Computed values

Crystal  Space group  Case  Functional  Remark  Result  expt.
C4H20Cl6Ir2O6  P-1  +0.8% biaxial strain in the (001) plane  HSE06+D3(BJ)  doubtful  hole mass (harmonic mean over directions) 7.323 m_e  -
TaCu2  Immm  -  PBEsol  -  density 12.63 g/cm³; mean distance to the nearest neighbour 2.586 Å; lattice constant a 2.644 Å; lattice constant b 3.914 Å; lattice constant c 7.825 Å; mean distance from the Ta site to its 12 nearest neighbours 2.677 Å  -
Ni8Zn  I4/mmm  -1% uniaxial strain along [110]  r2SCAN  -  magnetic moment 0.5 μB per atom  -
NiAs-type IrSn  P63/mmc  -  HSEsol  -  density of states within about 0.2 eV of the Fermi level 0.310 states/eV per atom; mean Fermi velocity 9.702 10⁵ m/s  -
rhombohedral PdAu6  R-3m, no. 166  -  PBEsol  -  formation energy 0.0 eV per atom  -
monoclinic ZrPtS4  P2/m, no. 10  +1% [001] uniaxial strain  rVV10  doubtful  hole mass (harmonic mean over directions) 0.646 m_e  -
orthorhombic MgCdPb2O4  Pmm2, no. 25  -  rev-vdW-DF2  without LO-TO splitting  highest zone-center phonon 520 cm⁻¹  -
ZrCu6Al  P4/mmm  -  MACE-MPA-0 (machine-learned potential)  -  shear modulus (Hill average) 32.88 GPa; Young's modulus (Hill average) 90.96 GPa; elastic constant C11 181.4 GPa; elastic constant C12 80.46 GPa; elastic constant C13 126.6 GPa; elastic constant C33 140.8 GPa  -
rhombohedral In3Al4As4Sb3  R3m, no. 160  -  r2SCAN  -  lattice constant a 4.291 Å; lattice constant c 73.71 Å; density 4.736 g/cm³; mean distance to the nearest neighbour 2.571 Å  -
triclinic Ni3As2O8  P-1, no. 2  -  HSE06  doubtful: two programs disagree under PBEsol  magnetic moment 0.3 μB per atom  -
Ba2CdS3  Pnma  -  HSE06@PBE  -  theoretical band gap 3.1 eV  -
trigonal BaTiSe3  P3m1, no. 156  -  PBEsol  without LO-TO splitting  highest zone-center phonon 295 cm⁻¹  -
Tl2TeO2F4  I4/m  -  HLE16  -  hole mass (harmonic mean over directions) 1.651 m_e  -
rhombohedral CaS2C2O6F6  R-3, no. 148  (0001) plane strained biaxially by +1.2%  r2SCAN+D3(BJ)  doubtful: the pseudopotential, basis or grid may have caused an error  lattice constant a 5.303 Å; lattice constant c 30.95 Å; density 2.235 g/cm³  unstrained CaS2C2O6F6 (R-3): a = 5.605 Å (synchrotron X-ray powder diffraction)
trigonal In5GaP3Sb3  P3m1, no. 156  +1.2% [0001] uniaxial strain  r2SCAN  -  mean transverse strain -0.260 %  -
tetragonal ScVIr6  P4/mmm, no. 123  shear strain of +1.5% between the [100] and [001] directions  LDA  -  theoretical band gap 0.0 eV  -
trigonal Ga3AlSbAs3  P3m1, no. 156  -  BLYP  -  volume 27 Å³ per atom  -
chlorothiazide (C7H6ClN3O4S2)  P1, no. 1  -  r2SCAN+D3(BJ)  doubtful: the cell isn't fully relaxed  hole mass (harmonic mean over directions) 6.018 m_e  -
monoclinic CoAsO4  P2/m, no. 10  -  r2SCAN+rVV10  -  formation energy -1.3 eV per atom  -
beta1-Ni3Si  -  -  rev-vdW-DF2  -  density of states within about 0.2 eV of the Fermi level 0.566 states/eV per atom; mean Fermi velocity 1.469 10⁵ m/s; shear modulus (Hill average) 107.4 GPa; Young's modulus (Hill average) 277.2 GPa; elastic constant C11 324.1 GPa; elastic constant C12 168.9 GPa  Young's modulus = 139.3 GPa
tetragonal TaCu2Al  P4/mmm, no. 123  -  HSE06  -  formation energy -0.1 eV per atom  -
Hf3ZrIn2C2  P3m1  -  PBEsol  -  volume 17 Å³ per atom  -
tetragonal Ti4Ru2NiAl9  P4mm, no. 99  -  r2SCAN  -  lattice constant a 3.902 Å; lattice constant c 15.50 Å; density 4.892 g/cm³; mean distance to the nearest neighbour 2.676 Å; shortest distance from Ni to its first shell of neighbours 2.613 Å; longest distance from Ni to its first shell of neighbours 2.760 Å  -
PtRhNiAl3  P4mm  +2.4% uniaxial strain along [110], other dimensions held  BLYP  -  theoretical band gap 0.0 eV  -
orthorhombic FeIrNiAl  Pmmm, no. 47  -  PBEsol+SOC  -  density of states within about 0.2 eV of the Fermi level 0.896 states/eV per atom; largest spin moment on one atom 2.681 μB; largest orbital moment on one atom, in size 0.091 μB  -
hexagonal Hf6PtAl2  P-62m, no. 189  +1.6% [1-100] uniaxial strain  r2SCAN  -  lattice constant a 7.986 Å; lattice constant c 3.323 Å; density 12.08 g/cm³; mean distance to the nearest neighbour 2.825 Å; shortest distance from Al to its first shell of neighbours 2.923 Å; longest distance from Al to its first shell of neighbours 2.964 Å  unstrained Hf6PtAl2 (P-62m): a = 7.905, c = 3.344 Å (polycrystal, X-ray powder diffraction)
orthorhombic Zr2NiAu  Pmc2_1, no. 26  -  HSE06  -  formation energy -0.5 eV per atom  -
tetragonal Sr2RhH5  I4mm, no. 107  -  MACE-MPA-0 (machine-learned potential)  -  shear modulus (Hill average) 27.10 GPa; Young's modulus (Hill average) 67.68 GPa; elastic constant C11 77.53 GPa; elastic constant C12 29.71 GPa; elastic constant C13 25.96 GPa; elastic constant C33 85.86 GPa  -
tetragonal Mg2ZnO3  I4/mmm, no. 139  (100) plane strained biaxially by +1%  PBEsol  doubtful  hole mass (harmonic mean over directions) 0.841 m_e  -
monoclinic PdV2S2Se4  C2/m, no. 12  -  HSE06+D3(BJ)  -  density of states within about 0.2 eV of the Fermi level 0.165 states/eV per atom  -
tetragonal HfMn2As2  I4/mmm, no. 139  (110) plane strained biaxially by -1%  HSE06  -  density of states within about 0.2 eV of the Fermi level 0.430 states/eV per atom; energy relative to the unstrained cell 2.684 meV/atom; mean in-plane stress, positive in tension -2.985 GPa  -
hexagonal Li2NbVS4  P-6m2, no. 187  lattice parameters set to Li2NbVSe4 values  PBEsol  -  theoretical band gap 0.0 eV  -